Calculations on fcc Co (spin-parallel state) with DFT (r2SCAN) yield a DOS within ~0.4 eV of EF of 0.752 states/eV per atom, a spin polarization ratio near the Fermi energy of -65.91 % and a maximum local spin moment of 1.944 Bohr magnetons. As measured, Co (cubic close-packed (fcc), nanocrystalline, Fm-3m) has an ordered moment of 1.8 μB (film, 21.6 nm, for Co, 300 K, SQUID magnetometry).
With hybrid DFT (HSE06), we obtain for monoclinic BiGa2Pd8 in C2/m a DOS within ~0.4 eV of EF of 0.318 states/eV per atom.